First-principles data

Formula; Symmetry; Functional; Second-order elastic constant C33 [GPa]; Second-order elastic constant C44 [GPa]; Second-order elastic constant C66 [GPa]; expt.
cubic Laves phase NbCr2; -; MS2; 275; 63.3; 63.3; -
rock-salt tantalum carbide; -; vdW-DF-cx; 776; 179; 179; C44 = 153 GPa (B1, single crystal, ultrasonics)
NaCl-type ytterbium phosphide; -; vdW-DF3-opt2; 183; 25.5; 25.5; C44 = 62 GPa (NaCl structure, single crystal, Brillouin scattering)
pyrochlore yttrium dititanate; -; HSEsol; 386; 114; 114; C44 = 97.18 GPa (single crystal, resonant ultrasound spectroscopy)
B1 calcium oxide; -; revPBE; 181; 74.1; 74.1; C44 = 81 GPa (NaCl type, single crystal, 298 K)
cubic potassium tantalate; -; rev-vdW-DF2; 441; 100; 100; C44 = 109 GPa (at room temperature)
RbTiO(PO4); Pna21; DFT (LDA); 183; 58.3; 46.7; -
rock-salt VN; Fm-3m; OFR2; 657; 130; 130; VN (Fm-3m): C44 = 133 GPa (film, line-focus acoustic microscopy)
zinc-blende cadmium telluride; F-43m, No. 216; vdW-DF3-opt2; 49.2; 18.4; 18.4; C44 = 20.4 GPa (cubic)
Ce1 In5 Rh1; P4/mmm, No. 123; vdW-DF2; 75.8; 24.2; 24.8; C33 = 141.4 GPa (tetragonal HoCoGa5 type, single crystal, 300 K, resonant ultrasound spectroscopy), C44 = 43.4 GPa (tetragonal HoCoGa5 type, single crystal, 300 K, resonant ultrasound spectroscopy), C66 = 41.8 GPa (tetragonal HoCoGa5 type, single crystal, 300 K, resonant ultrasound spectroscopy)
L12 CoPt3; -; DFT-PBE; 322; 111; 111; C44 = 102 GPa (L12 ordered (Cu3Au type), single crystal, 300 K, inelastic neutron scattering)
half-Heusler titanium nickel tin; -; PBE0; 252; 76.4; 76.4; -
cubic BaF2; Fm-3m; r²SCAN+D3; 95.5; 26.5; 26.5; C44 = 25 GPa
rock-salt cesium hydride; Fm-3m, No. 225; BLYP; 17.0; 6.1; 6.1; -
zinc-blende boron phosphide; -; MS2; 370; 204; 204; C44 = 160 GPa (293 K)
sinoite (disilicon dinitride oxide); -; r²SCAN+D4; 337; 145; 79.0; -